Computed values

Calculations on ZrTiCo2Cu2In2 (space group P-4m2) (+1.6% biaxial strain parallel to (110)) with HSE12s+SOC yield an electronic DOS in a window of about ±0.2 eV centered on the Fermi energy of 0.407 states/eV per atom, an energy relative to the unstrained structure of 4.000 meV/atom and an average in-plane stress (tensile positive) of 2.562 GPa. With HSE06, we obtain for Ba2AlTaO6 (barium aluminum tantalate) (space group Fm-3m) a calculated Eg of 5.1 eV. With r²SCAN+D4, we obtain for AgInGa4S4Se4 (space group P-42m) (+1.5% shear strain between [110] and [001]) a calculated Eg of 0.8 eV. Calculations on In6NP5 (space group P3m1) with PBEsol (remark: without LO-TO splitting) yield a maximum zone-center phonon frequency (no LO-TO splitting) of 492 cm⁻¹. With PBEsol, we obtain for Ag2SnSb (space group R3m) a calculated Eg of 0.0 eV. With MACE-MPA-0 (machine-learned potential), we obtain for ScNiSn (space group F-43m) a Hill-averaged shear modulus GH of 33.14 GPa, a polycrystalline Young's modulus (Hill) of 87.81 GPa, a c11 of 136.7 GPa, a c12 of 56.88 GPa, a c44 of 29.28 GPa and a Poisson's ratio from the Hill-averaged bulk and shear moduli of 0.325. With PBEsol, we obtain for YSc2GaO (space group P4/mmm) a formation enthalpy of -1.6 eV per atom. Calculations on YScPd2 (space group Fm-3m) (on the lattice of YScCu2) with HSE06 yield an electronic DOS in a window of about ±0.2 eV centered on the Fermi energy of 0.527 states/eV per atom and a mean magnitude of the group velocity on the Fermi surface of 7.570 10⁵ m/s. Calculations on La2EuCaMg2 (space group I4/mmm) with PBEsol yield a c13 of 22.41 GPa, a c33 of 29.87 GPa, a c44 of 27.25 GPa, a maximum local spin moment of 6.957 μ_B, a Poisson's ratio from the Hill-averaged bulk and shear moduli of 0.252 and an aggregate compressional wave velocity VP of 3.284 km/s. With r²SCAN, we obtain for AlB2-type hafnium diboride (remark: doubtful: two programs disagree under PBEsol) a phonon-limited resistivity along the c axis at room temperature of 5.697 uOhm cm. Measurements on it find a resistivity of 10.6 μΩ cm (298 K). With PET-OMat-S (machine-learned potential), we obtain for ZrSi2C3 (space group Imm2) a formation enthalpy of -0.1 eV per atom. With r²SCAN, we obtain for Rb2LiAgThO4 (space group Cm) a formation enthalpy of -2.2 eV per atom. With r²SCAN, we obtain for SrZnInCdGa (space group C2) an electronic DOS in a window of about ±0.4 eV centered on the Fermi energy of 0.398 states/eV per atom, a maximum phonon frequency at Γ (simulation cell) of 190.8 cm⁻¹ and a mixing enthalpy with respect to Imm2 SrZnInGa2 and Imm2 SrZnInCd2 of 36.34 meV/atom. Calculations on Ga3AlN3As (space group P3m1) with HISS+SOC yield an electronic DOS in a window of about ±0.2 eV centered on the Fermi energy of 0.060 states/eV per atom. With MS2, we obtain for V6Cr3Mo (space group Amm2) (remark: doubtful: it includes the strain energy of another functional's geometry) a mixing enthalpy with respect to I4/mmm V3Cr2 and I4/mmm V3Mo2 of 21.26 meV/atom. Calculations on CoCuPd8 (space group Cmmm) (at 9 GPa) with LDA yield a net spin moment of 0.4 μB/atom. With r²SCAN+rVV10, we obtain for Rh2NiGe (space group P4/mmm) a formation enthalpy of -0.3 eV per atom. With r²SCAN, we obtain for AlIn5As6 (space group P-31m) an electronic DOS in a window of about ±0.4 eV centered on the Fermi energy of 0.377 states/eV per atom, a maximum phonon frequency at Γ (simulation cell) of 203.0 cm⁻¹ and a mixing enthalpy with respect to P63/mmc AlAs and P63/mmc InAs of 25.90 meV/atom. With HSE06, we obtain for Ba2SiO4 (barium orthosilicate) (space group P2_1/m) a cell volume per atom of 18 Å³/atom. In the lab, Ba2SiO4 (Pnma) shows a volume of 15.84 Å³/atom (diffraction). Calculations on InAlP2 (space group P-4m2) (0.5 GPa) with r²SCAN (remark: without LO-TO splitting) yield a maximum zone-center phonon frequency (no LO-TO splitting) of 433 cm⁻¹. Calculations on VSi2 (vanadium disilicide) (space group Fddd) with rSCAN yield an electronic DOS in a window of about ±0.2 eV centered on the Fermi energy of 0.424 states/eV per atom. Calculations on GaIn3As3Sb (space group Cm) with LDA yield a calculated Eg of 0.0 eV. Calculations on Cs4Cd2Se3S (space group Cm) with HSE06 yield a D_calc of 4.436 g/cm3, an average nearest-neighbor distance of 3.039 Å, a lattice constant a of 16.15 Å, a lattice parameter b of 6.975 Å, a length of lattice vector c of 7.650 Å and a lattice angle β of the conventional cell of 117.0 °. Calculations on Mg4ZnS3Se2 (space group R3m) (-1% biaxial strain parallel to (0001)) with PBEsol (remark: without LO-TO splitting) yield a maximum zone-center phonon frequency (no LO-TO splitting) of 399 cm⁻¹.